Calculated properties

Q: What does GGA-PBE give for FeNiO2 [P3m1] (-3.6% biaxial strain in the (0001) plane, other dimensions held)?
A: The largest atomic spin magnetic moment is 3.562 μB and the average in-plane normal stress (+ tensile, − compressive) is -15.46 GPa.

Q: What does WC give for FePb2TaO6 [Fm-3m] (+2% biaxial strain in the (111) plane, other dimensions held) (remark: doubtful)?
A: The largest atomic spin magnetic moment is 4.001 μB.
As measured, unstrained FePb2TaO6 (alloy, R3m) has an ordered moment of 3.08 μB (for Fe, 10 K, neutron powder diffraction).

Task: estimate the r²SCAN result for Cr3Co2ZnO8 [R-3m].
Answer: largest atomic spin magnetic moment 2.790 μB

Task: estimate the PBE+U result for CsK2Mn3F9 [P63/mmc].
Answer: largest atomic spin magnetic moment 4.660 μB

Task: estimate the PBE+U result for KMnTa2O7 [Pmc2_1].
Answer: largest atomic spin magnetic moment 4.070 μB

Task: estimate the WC result for ordered MgMnSe0.5Te1.5 [P3m1] (remark: not the ground state).
Answer: largest atomic spin magnetic moment 4.545 μB

Q: What does r²SCAN give for Na2BaFe4F12 [Cm]?
A: The largest atomic spin magnetic moment is 3.690 μB.

Q: What does PBE+U give for K4CuNiF8 [P4/mmm]?
A: The largest atomic spin magnetic moment is 1.850 μB.

Q: What does LDA give for KNaFeF4 [I4mm]?
A: The largest atomic spin magnetic moment is 3.486 μB.

Q: What does r²SCAN give for NaFeO2 [R-3m] (-0.8% uniaxial strain along [0001])?
A: The largest atomic spin magnetic moment is 3.851 μB.
Measurements on unstrained NaFeO2 (β, Pna21) find an ordered moment of 4.2 μB (for Fe, 290 K).

Q: What does GGA-PBE give for CrFeO3 [R-3] (-2.4% uniaxial strain along [0001])?
A: The largest atomic spin magnetic moment is 3.765 μB, the strain energy E_s is 3.498 meV per atom and the tension-positive uniaxial stress is -4.404 GPa.

Q: What does r²SCAN give for La2FeBiO6 [R-3] (remark: not the ground state)?
A: The largest atomic spin magnetic moment is 4.096 μB.

Task: estimate the GGA-PBEsol result for spinel MnO2 (-0.75% biaxial strain in the (001) plane).
Answer: largest atomic spin magnetic moment 2.807 μB, strain energy E_s 0.863 meV per atom and average in-plane normal stress (+ tensile, − compressive) -1.415 GPa
Measurements on unstrained MnO2 (P42/mnm) find an ordered moment of 2.34 μB (for Mn).

Q: What does GGA-PBEsol give for La2FeAlO6 [R-3] (remark: doubtful: the run may have ended in a false, metastable or unconverged electronic or spin state)?
A: The largest atomic spin magnetic moment is 1.990 μB.

Q: What does GGA-PBEsol give for lacunar spinel Mo4GaSe8 (+1% biaxial strain in the (111) plane, other dimensions held) (remark: doubtful: the cells may differ in a second way, such as a distortion that only some of them made, so their differences needn't come from the stated change)?
A: The largest atomic spin magnetic moment is 0.174 μB, the strain energy E_s is -0.650 meV per atom and the average in-plane normal stress (+ tensile, − compressive) is 1.348 GPa.

Task: estimate the rev-vdW-DF2 result for NiPSe3 [R3].
Answer: largest atomic spin magnetic moment 0.890 μB